Compound  Symmetry  Method  Result  experiment
tetragonal Y2Al2Sn  P4/mbm  DFT (r2SCAN)  plasma energy 3.12 eV; Fermi velocity v_F (rms) 5.26 ×10⁵ m/s; bulk resistivity × electron mean free path 28.4 ×10⁻¹⁶ Ω m²; lowest free-carrier plasma energy 2.63 eV; plasma frequency along the direction where it is highest 3.34 eV; resistivity–mean free path product along the best axis 26.4 ×10⁻¹⁶ Ω m²  -
orthorhombic Zr3PdPt2ZnAl2  Amm2  DFT (r2SCAN)  plasma energy 3.40 eV; Fermi velocity v_F (rms) 3.73 ×10⁵ m/s; bulk resistivity × electron mean free path 19.4 ×10⁻¹⁶ Ω m²; lowest free-carrier plasma energy 1.30 eV; plasma frequency along the direction where it is highest 5.42 eV; resistivity–mean free path product along the best axis 8.67 ×10⁻¹⁶ Ω m²  -
tetragonal CaMg2Si2  I4/mmm  DFT (r2SCAN)  plasma energy 3.34 eV; Fermi velocity v_F (rms) 5.71 ×10⁵ m/s; bulk resistivity × electron mean free path 26.9 ×10⁻¹⁶ Ω m²; lowest free-carrier plasma energy 3.28 eV; plasma frequency along the direction where it is highest 3.46 eV; resistivity–mean free path product along the best axis 24.6 ×10⁻¹⁶ Ω m²  -
orthorhombic Hf2ZrCu4Ge4  Immm  DFT (r2SCAN)  plasma energy 3.60 eV; Fermi velocity v_F (rms) 4.41 ×10⁵ m/s; bulk resistivity × electron mean free path 18.2 ×10⁻¹⁶ Ω m²; lowest free-carrier plasma energy 3.32 eV; plasma frequency along the direction where it is highest 4.01 eV; resistivity–mean free path product along the best axis 14.8 ×10⁻¹⁶ Ω m²  -
tetragonal Ba2IrBiN  P4/mmm  r2SCAN+rVV10  plasma energy 4.08 eV; Fermi velocity v_F (rms) 7.47 ×10⁵ m/s; bulk resistivity × electron mean free path 23.4 ×10⁻¹⁶ Ω m²; lowest free-carrier plasma energy 1.40 eV; plasma frequency along the direction where it is highest 6.79 eV; resistivity–mean free path product along the best axis 8.73 ×10⁻¹⁶ Ω m²  -
tetragonal YSc2ZrO  P4/mmm  DFT (r2SCAN)  plasma energy 2.37 eV; Fermi velocity v_F (rms) 2.28 ×10⁵ m/s; bulk resistivity × electron mean free path 21.9 ×10⁻¹⁶ Ω m²; lowest free-carrier plasma energy 2.36 eV; plasma frequency along the direction where it is highest 2.39 eV; resistivity–mean free path product along the best axis 21.0 ×10⁻¹⁶ Ω m²  -
monoclinic BaLa3Ru  C2/m  DFT (r2SCAN)  plasma energy 2.28 eV; Fermi velocity v_F (rms) 2.63 ×10⁵ m/s; bulk resistivity × electron mean free path 26.8 ×10⁻¹⁶ Ω m²; lowest free-carrier plasma energy 1.94 eV; plasma frequency along the direction where it is highest 2.59 eV; resistivity–mean free path product along the best axis 21.5 ×10⁻¹⁶ Ω m²  -
monoclinic BaPdZrTe3  P2_1/m  r2SCAN+rVV10  plasma energy 0.84 eV; Fermi velocity v_F (rms) 2.54 ×10⁵ m/s; bulk resistivity × electron mean free path 193 ×10⁻¹⁶ Ω m²; lowest free-carrier plasma energy 0.53 eV; plasma frequency along the direction where it is highest 1.12 eV; resistivity–mean free path product along the best axis 117 ×10⁻¹⁶ Ω m²  -
Ba3MgAg2  P4/mmm  DFT (r2SCAN)  plasma energy 3.63 eV; Fermi velocity v_F (rms) 4.54 ×10⁵ m/s; bulk resistivity × electron mean free path 18.4 ×10⁻¹⁶ Ω m²; lowest free-carrier plasma energy 3.56 eV; plasma frequency along the direction where it is highest 3.77 eV; resistivity–mean free path product along the best axis 17.9 ×10⁻¹⁶ Ω m²  -
hexagonal HoPdZn  P-62m  DFT (r2SCAN)  plasma energy 3.84 eV; Fermi velocity v_F (rms) 3.91 ×10⁵ m/s; bulk resistivity × electron mean free path 14.6 ×10⁻¹⁶ Ω m²; lowest free-carrier plasma energy 3.24 eV; plasma frequency along the direction where it is highest 4.83 eV; resistivity–mean free path product along the best axis 9.33 ×10⁻¹⁶ Ω m²  -
trigonal La3Ni2Rh2As4  P-3m1  DFT (r2SCAN)  plasma energy 3.28 eV; Fermi velocity v_F (rms) 4.25 ×10⁵ m/s; bulk resistivity × electron mean free path 20.6 ×10⁻¹⁶ Ω m²; lowest free-carrier plasma energy 0.59 eV; plasma frequency along the direction where it is highest 3.99 eV; resistivity–mean free path product along the best axis 13.9 ×10⁻¹⁶ Ω m²  -
orthorhombic Hf3PtC  Cmcm  DFT (r2SCAN)  plasma energy 2.95 eV; Fermi velocity v_F (rms) 3.39 ×10⁵ m/s; bulk resistivity × electron mean free path 20.8 ×10⁻¹⁶ Ω m²; lowest free-carrier plasma energy 1.70 eV; plasma frequency along the direction where it is highest 4.07 eV; resistivity–mean free path product along the best axis 11.5 ×10⁻¹⁶ Ω m²  -
L1₀-ordered AgAu  -  DFT (r2SCAN)  plasma energy 8.83 eV; Fermi velocity v_F (rms) 14.0 ×10⁵ m/s; bulk resistivity × electron mean free path 9.13 ×10⁻¹⁶ Ω m²; lowest free-carrier plasma energy 8.37 eV; plasma frequency along the direction where it is highest 9.05 eV; resistivity–mean free path product along the best axis 8.63 ×10⁻¹⁶ Ω m²  Au0.5Ag0.5 (alloy, Fm-3m): plasma energy 9.02 eV (film, Drude term of a Drude plus two-critical-point model)
orthorhombic Zr2Co  Cmcm  DFT (r2SCAN)  plasma energy 3.82 eV; Fermi velocity v_F (rms) 3.53 ×10⁵ m/s; bulk resistivity × electron mean free path 12.9 ×10⁻¹⁶ Ω m²; lowest free-carrier plasma energy 3.17 eV; plasma frequency along the direction where it is highest 4.66 eV; resistivity–mean free path product along the best axis 8.76 ×10⁻¹⁶ Ω m²  -
YMgPdAu  F-43m  DFT (r2SCAN)  plasma energy 6.55 eV; Fermi velocity v_F (rms) 7.55 ×10⁵ m/s; bulk resistivity × electron mean free path 9.24 ×10⁻¹⁶ Ω m²  -
Nb2Ni9Zn  P4/mmm  DFT (r2SCAN)  plasma energy 2.23 eV; Fermi velocity v_F (rms) 3.75 ×10⁵ m/s; bulk resistivity × electron mean free path 44.3 ×10⁻¹⁶ Ω m²; lowest free-carrier plasma energy 1.86 eV; plasma frequency along the direction where it is highest 2.40 eV; resistivity–mean free path product along the best axis 39.0 ×10⁻¹⁶ Ω m²  -
Fe4Pd7Pt  P-1  DFT (r2SCAN)  plasma energy 4.82 eV; Fermi velocity v_F (rms) 4.34 ×10⁵ m/s; bulk resistivity × electron mean free path 12.7 ×10⁻¹⁶ Ω m²; lowest free-carrier plasma energy 4.28 eV; plasma frequency along the direction where it is highest 5.16 eV; resistivity–mean free path product along the best axis 10.8 ×10⁻¹⁶ Ω m²  -
monoclinic W2TeSe3  Pm  r2SCAN+rVV10  plasma energy 0.57 eV; Fermi velocity v_F (rms) 2.00 ×10⁵ m/s; bulk resistivity × electron mean free path 333 ×10⁻¹⁶ Ω m²; lowest free-carrier plasma energy 0.29 eV; plasma frequency along the direction where it is highest 0.68 eV; resistivity–mean free path product along the best axis 231 ×10⁻¹⁶ Ω m²  -
Am2Se2S  Cmcm  r2SCAN+rVV10  plasma energy 1.42 eV; Fermi velocity v_F (rms) 1.50 ×10⁵ m/s; bulk resistivity × electron mean free path 43.7 ×10⁻¹⁶ Ω m²; lowest free-carrier plasma energy 1.17 eV; plasma frequency along the direction where it is highest 1.69 eV; resistivity–mean free path product along the best axis 33.8 ×10⁻¹⁶ Ω m²  -
monoclinic Tl2Pd2US4  C2/m  DFT (r2SCAN)  plasma energy 1.08 eV; Fermi velocity v_F (rms) 2.24 ×10⁵ m/s; bulk resistivity × electron mean free path 106 ×10⁻¹⁶ Ω m²; lowest free-carrier plasma energy 0.49 eV; plasma frequency along the direction where it is highest 1.67 eV; resistivity–mean free path product along the best axis 50.0 ×10⁻¹⁶ Ω m²  -
monoclinic V2RuIr  P2_1/m  DFT (r2SCAN)  plasma energy 3.24 eV; Fermi velocity v_F (rms) 3.03 ×10⁵ m/s; bulk resistivity × electron mean free path 15.5 ×10⁻¹⁶ Ω m²; lowest free-carrier plasma energy 2.67 eV; plasma frequency along the direction where it is highest 3.88 eV; resistivity–mean free path product along the best axis 11.6 ×10⁻¹⁶ Ω m²  -
orthorhombic Ca3MgCu3  Cmcm  DFT (r2SCAN)  plasma energy 4.07 eV; Fermi velocity v_F (rms) 5.06 ×10⁵ m/s; bulk resistivity × electron mean free path 16.5 ×10⁻¹⁶ Ω m²; lowest free-carrier plasma energy 2.99 eV; plasma frequency along the direction where it is highest 4.80 eV; resistivity–mean free path product along the best axis 12.3 ×10⁻¹⁶ Ω m²  -
trigonal Cs3KMn2Br9  P-3m1  r2SCAN+U+rVV10  plasma energy 0.69 eV; Fermi velocity v_F (rms) 2.01 ×10⁵ m/s; bulk resistivity × electron mean free path 222 ×10⁻¹⁶ Ω m²; lowest free-carrier plasma energy 0.36 eV; plasma frequency along the direction where it is highest 0.81 eV; resistivity–mean free path product along the best axis 170 ×10⁻¹⁶ Ω m²  -
orthorhombic RhPtAuIn  Pmmm  DFT (r2SCAN)  plasma energy 5.04 eV; Fermi velocity v_F (rms) 4.41 ×10⁵ m/s; bulk resistivity × electron mean free path 10.0 ×10⁻¹⁶ Ω m²; lowest free-carrier plasma energy 4.51 eV; plasma frequency along the direction where it is highest 5.42 eV; resistivity–mean free path product along the best axis 9.12 ×10⁻¹⁶ Ω m²  -
cubic TiNiZnAl  F-43m  DFT (r2SCAN)  plasma energy 4.49 eV; Fermi velocity v_F (rms) 4.85 ×10⁵ m/s; bulk resistivity × electron mean free path 11.9 ×10⁻¹⁶ Ω m²  -
full-Heusler Pd2HfIn  -  DFT (r2SCAN)  plasma energy 4.66 eV; Fermi velocity v_F (rms) 5.15 ×10⁵ m/s; bulk resistivity × electron mean free path 12.2 ×10⁻¹⁶ Ω m²  -
cubic Ba2SmReO6  Fm-3m  DFT (r2SCAN)  plasma energy 1.70 eV; Fermi velocity v_F (rms) 2.08 ×10⁵ m/s; bulk resistivity × electron mean free path 36.3 ×10⁻¹⁶ Ω m²  -
YPdAs2  P4/nmm  DFT (r2SCAN)  plasma energy 4.35 eV; Fermi velocity v_F (rms) 4.45 ×10⁵ m/s; bulk resistivity × electron mean free path 13.5 ×10⁻¹⁶ Ω m²; lowest free-carrier plasma energy 2.91 eV; plasma frequency along the direction where it is highest 4.91 eV; resistivity–mean free path product along the best axis 10.8 ×10⁻¹⁶ Ω m²  -
tetragonal YNiRhSi2  I-4m2  DFT (r2SCAN)  plasma energy 3.67 eV; Fermi velocity v_F (rms) 4.33 ×10⁵ m/s; bulk resistivity × electron mean free path 18.3 ×10⁻¹⁶ Ω m²; lowest free-carrier plasma energy 2.94 eV; plasma frequency along the direction where it is highest 4.81 eV; resistivity–mean free path product along the best axis 12.2 ×10⁻¹⁶ Ω m²  -
tetragonal WPdPt14  P4/mmm  DFT (r2SCAN)  plasma energy 4.53 eV; Fermi velocity v_F (rms) 3.01 ×10⁵ m/s; bulk resistivity × electron mean free path 8.22 ×10⁻¹⁶ Ω m²; lowest free-carrier plasma energy 4.03 eV; plasma frequency along the direction where it is highest 4.77 eV; resistivity–mean free path product along the best axis 7.79 ×10⁻¹⁶ Ω m²  -
Zr2Ta4C3As3  C2/c  DFT (r2SCAN)  plasma energy 3.33 eV; Fermi velocity v_F (rms) 5.41 ×10⁵ m/s; bulk resistivity × electron mean free path 25.1 ×10⁻¹⁶ Ω m²; lowest free-carrier plasma energy 3.09 eV; plasma frequency along the direction where it is highest 3.46 eV; resistivity–mean free path product along the best axis 23.2 ×10⁻¹⁶ Ω m²  -
CoNi3As2  Ibam  DFT (r2SCAN)  plasma energy 3.52 eV; Fermi velocity v_F (rms) 3.42 ×10⁵ m/s; bulk resistivity × electron mean free path 15.4 ×10⁻¹⁶ Ω m²; lowest free-carrier plasma energy 2.14 eV; plasma frequency along the direction where it is highest 4.04 eV; resistivity–mean free path product along the best axis 12.0 ×10⁻¹⁶ Ω m²  -